First-principles data

Task: estimate the GGA-PBEsol result for Fe6CdSi (R-3m) (spins ferromagnetic).
Answer: net magnetization 1.50 μ_B/atom

Task: estimate the rev-vdW-DF2 result for HfVTiTaS8 (#10).
Answer: net magnetization 0.12 μ_B/atom

Task: estimate the GGA-PBEsol result for Nb4Mn3Fe (Pmmm) (+1.6% biaxial strain in the (010) plane, other dimensions held).
Answer: net magnetization 0.10 μ_B/atom

Task: estimate the r2SCAN meta-GGA result for CoNi5O8 (cobalt nickel oxide) (#216).
Answer: net magnetization 0.78 μ_B/atom

Task: estimate the GGA-PBEsol result for MoMn3S4 (molybdenum manganese sulfide) (#215) (remark: doubtful).
Answer: net magnetization 1.12 μ_B/atom

Q: What does GGA-PBEsol give for IrNi11 (P-62m)?
A: The net magnetization is 0.67 μ_B/atom.

Q: What does r2SCAN meta-GGA give for intermetallic Mn3Sn2 (#62) (-2.25% biaxial strain in the (001) plane, other dimensions held)?
A: The net magnetization is 1.73 μ_B/atom.

Task: estimate the BEEF-vdW result for UAgSb2 (uranium silver antimonide) (#129).
Answer: net magnetization 0.65 μ_B/atom

Task: estimate the r2SCAN meta-GGA result for Fe3CoSi4 (iron cobalt silicide) (#146) (+3.6% biaxial strain in the (0001) plane).
Answer: net magnetization 0.44 μ_B/atom

Q: What does LDA+SOC give for intermetallic WCo7 (#139)?
A: The net magnetization is 0.80 μ_B/atom.

Q: What does AK13 give for Ag2CoSnS4 (I-4) (-0.5% biaxial strain in the (001) plane)?
A: The net magnetization is 0.00 μ_B/atom.

Q: What does HSE12s give for CrPd6Au2 (C2/m) (remark: not the ground state)?
A: The net magnetization is 0.38 μ_B/atom.

Task: estimate the GGA-PBEsol result for intermetallic FeNi4Zn2Sn (#123) (remark: not the ground state).
Answer: net magnetization 0.43 μ_B/atom

Task: estimate the GGA-PBEsol result for intermetallic FeCu7 (#225).
Answer: net magnetization 0.32 μ_B/atom

Q: What does GGA-PBEsol give for intermetallic TaCo6Ti5 (#65)?
A: The net magnetization is 0.42 μ_B/atom.

Task: estimate the r2SCAN meta-GGA result for Mn3IrRhSe8 (Cm) (at 4 GPa) (remark: not the ground state; doubtful: this method may have relaxed the cell to another structure than the given one).
Answer: net magnetization 0.85 μ_B/atom

Q: What does mBEEF give for Co8Al (I4/mmm) (spins alternating (001) planes)?
A: The net magnetization is 0.00 μ_B/atom.

Q: What does GGA-PBEsol give for UGeSe (#139)?
A: The net magnetization is 0.60 μ_B/atom.

Q: What does r2SCAN meta-GGA give for Mg2CuF8 (magnesium copper fluoride) (#12)?
A: The net magnetization is 0.09 μ_B/atom.

Task: estimate the r2SCAN meta-GGA result for Cu2Fe2TeO6 (C2/m).
Answer: net magnetization 0.73 μ_B/atom

Q: What does mBEEF give for intermetallic Fe3Sn2 (#166) (-3% biaxial strain in the (0001) plane)?
A: The net magnetization is 1.30 μ_B/atom.
Experimentally, unstrained Fe3Sn2 (R-3m) has a net moment of 1.18 μB/atom (roughly, at 5 K).

Task: estimate the AM05 result for intermetallic Mn4FePtNi4 (#99) (+1.6% biaxial strain in the (001) plane, other dimensions held).
Answer: net magnetization 1.99 μ_B/atom

Task: estimate the optB86b-vdW result for Ba2MnNiAs2N (P1) (spins parallel).
Answer: net magnetization 0.22 μ_B/atom

Task: estimate the HSE06 hybrid DFT result for Sc3CoRh2Pt6 (C2/m).
Answer: net magnetization 0.28 μ_B/atom